Computed values

CuAu-I ordered In0.5Ga0.5As (space group P-4m2), at 1.5 GPa by PET-MAD-S 1.6 (machine-learned potential) (remark: without LO-TO splitting) => top optical phonon 245 cm⁻¹
CsLuS2 (space group R-3m) by GGA-PBEsol (remark: without LO-TO splitting) => top optical phonon 279 cm⁻¹
potassium germanium triiodide (KGeI3) (space group R3m) by DFT-LDA (remark: without LO-TO splitting) => top optical phonon 126 cm⁻¹
zinc-blende BP (space group F-43m) by GGA-PBEsol (remark: without LO-TO splitting) => top optical phonon 810 cm⁻¹ [experiment: highest zone-centre phonon = 794 cm⁻¹ (zinc blende, 300 K, Raman scattering)]
zinc blende ZnSe (space group F-43m), -2% biaxial strain in the (001) plane by GGA-PBEsol (remark: without LO-TO splitting) => top optical phonon 217 cm⁻¹ [experiment: unstrained ZnSe (zinc blende, F-43m): highest zone-centre phonon = 205 cm⁻¹ (powder, 300 K, Raman scattering)]
TiTa (space group Cmmm) by DFT-LDA (remark: without LO-TO splitting) => top optical phonon 168 cm⁻¹
spinel cadmium thiochromite, +1.5% biaxial strain in the (001) plane by GGA-PBE (remark: without LO-TO splitting) => top optical phonon 360 cm⁻¹ [experiment: unstrained CdCr2S4 (cubic spinel, Fd-3m): highest zone-centre phonon = 396 cm⁻¹ (single crystal, Raman scattering)]
Lu2Ru3Si5 (space group Ibam) by GGA-PBE (remark: without LO-TO splitting) => top optical phonon 459 cm⁻¹
Hf4ZrCN4 (space group R3m) by SevenNet-l3i5 (machine-learned potential) (remark: without LO-TO splitting) => top optical phonon 602 cm⁻¹
Ti (space group P6/mmm) by r2SCAN meta-GGA (remark: without LO-TO splitting) => top optical phonon 235 cm⁻¹
ZrO2 (space group Pca21), +1.6% uniaxial strain along [001] by GGA-PBE (remark: without LO-TO splitting) => top optical phonon 696 cm⁻¹ [experiment: unstrained ZrO2 (monoclinic, P21/c): highest zone-centre phonon = 757 cm⁻¹ (highest Raman-active mode, Raman spectroscopy)]
ordered Mg0.5Hg0.25Zn0.25S (space group Cm) by GGA-PBEsol (remark: without LO-TO splitting) => top optical phonon 361 cm⁻¹
tungsten monophosphide (WP) (space group I41md) by MACE-MPA-0 (machine-learned potential) (remark: without LO-TO splitting) => top optical phonon 385 cm⁻¹
ordered CdS0.5Se0.5 (space group P4/mmm) by PBEsol+SOC (remark: without LO-TO splitting) => top optical phonon 201 cm⁻¹
ordered InAs0.5P0.5 (space group P21/m) by PET-MAD-S 1.6 (machine-learned potential) (remark: without LO-TO splitting) => top optical phonon 446 cm⁻¹
Pb2SnS3 (space group P-3m1), at 2 GPa by PET-OMAD-S (machine-learned potential) (remark: without LO-TO splitting) => top optical phonon 226 cm⁻¹